r²SCAN predicts that tetragonal LaFeIrSi2 [I-4m2, tetragonal] has an average DOS within approximately ±0.4 eV of the Fermi level of 0.490 states/eV per atom.
rev-vdW-DF2 predicts that rhombohedral ordered Hf0.5Ti0.5N [R-3m, rhombohedral] has an average DOS within approximately ±0.4 eV of the Fermi level of 0.400 states/eV per atom.
r²SCAN gives tetragonal Sc5CoZn4 [P4/mmm, tetragonal] a cell parameter a of 3.283 Å and a c of 16.62 Å.
PET-OMat-S (machine-learned potential) predicts that platinum-site iridium (IrPt) (next to 12 Pt) in cubic Pt7Sn [Fm-3m, cubic] (1 of 28 replaced) has a substitution energy of 0.3 eV.
r²SCAN predicts that tetragonal CaLa2O2(100) surface [I4/mmm, tetragonal] (8.2 Å thick film) has a surface formation energy of 0.6 J/m^2.
HSEsol predicts that iridium-site iron (FeIr) in cubic RuIr3 [Pm-3m, cubic] (1 of 24 replaced) (remark: doubtful) has a net spin magnetisation per cell of 3.39 Bohr magnetons.
PBEsol gives monoclinic ordered Sn0.25Ge0.75Se0.25S0.25Te0.5 [Pm, monoclinic] an avg. distance from Se to its 6 NNs of 2.848 Å and an avg. distance from S to its 6 NNs of 2.825 Å.
r2SCAN+rVV10 predicts that Cl substituting for S in In6Se5S [P3m1] (1 in 4) has a substitution energy of 0.7 eV.
HSE06 predicts that the (100) surface of V7Ru [I4/mmm] (6.3 Å film) has a work function φ of 4.9 eV.
r²SCAN predicts that O substituting for N (next to 3 In and 1 Sc) in Sc2In3AlN6 [P31m] (5.56% O) (remark: doubtful) has an imaginary part of the refractive index at 589 nm of 0.064.
r2SCAN+D4 gives selenium-site sulfur (SSe) (next to 1 Se) in monoclinic LaSe2 [P2_1/c, monoclinic] (1 of 16 replaced) a theoretical largest spacing between adjacent energy levels near the Fermi level of 0.596 eV and a theoretical electronic gap between occupied and empty levels of 0.596 eV. When LaSe2 (P21/c) is measured, the band gap is 1.06 eV (film, optical transmission).
OFR2 gives orthorhombic Cu3NiAl6 [Amm2, orthorhombic] a theoretical VBM–CBM gap of 0.0 eV.
TASK predicts that a sheet of Sn3Ge2S2Se8 [Cm] (2 layers) (remark: doubtful) has an ionization potential (IP) of 6.3 eV.
HSE06 gives chalcopyrite AgGaS2 a theoretical largest spacing between adjacent energy levels near the Fermi level of 2.275 eV and a theoretical electronic gap between occupied and empty levels of 2.275 eV. In experiments on it, the band gap is 2.73 eV (chalcopyrite, 300 K).
PBEsol predicts that hexagonal Ca3Au3PSb2 [P-62m, hexagonal] has an enthalpy of formation of -0.8 eV per atom.
PBEsol predicts that monoclinic ordered Al1.5InGa0.5NAs2 [Cm, monoclinic] has a cell volume per atom of 20 Å3/atom.
HSE06 gives tetragonal ZrPd3Hg4 [I4/mmm, tetragonal] (remark: doubtful: it includes the strain energy of another functional's geometry) a ZrHg–PdHg mixing energy (P4/mmm endmembers as reference) of 139.3 meV per atom.
PBEsol gives the (100) surface of Pb2SnS3 [Immm] (8.3 Å film) a theoretical min. direct gap of 1.099 eV.
PBEsol gives oxygen-site nitrogen (NO) (3-fold site) in monoclinic LaAlGeO5 [C2/c, monoclinic] (1 of 20 replaced) a substitution energy of 5.5 eV.
HSE06 predicts that monoclinic OsRuP4 [P2/m, monoclinic] (remark: doubtful: it includes the strain energy of another functional's geometry) has an enthalpy of formation of -0.8 eV per atom.
PBEsol gives trigonal K2SiH6 [P-3m1, trigonal] a theoretical min. direct gap of 1.829 eV.
r²SCAN predicts that neutral antisite copper on the zinc sublattice (CuZn) (13-fold site) in rhombohedral Au2CuZn4 [R-3m, rhombohedral] (28-atom simulation cell) has an average outward relaxation of the first-neighbor shell around the defect of -0.017 Å and a displacement d_max of the most displaced host atom of 0.040 Å.
HSE06 gives tetragonal BaGeP2 [I-42d, tetragonal] a theoretical VBM–CBM gap of 1.2 eV.
HSE06 gives monoclinic CoFePtNi [P2/m, monoclinic] a total magnetic moment per atom of 1.6 Bohr magnetons per atom. Measurements on CoFePtNi (alloy, Fm-3m) find a saturation moment per atom of 1.452 μB (50 K, isothermal magnetization).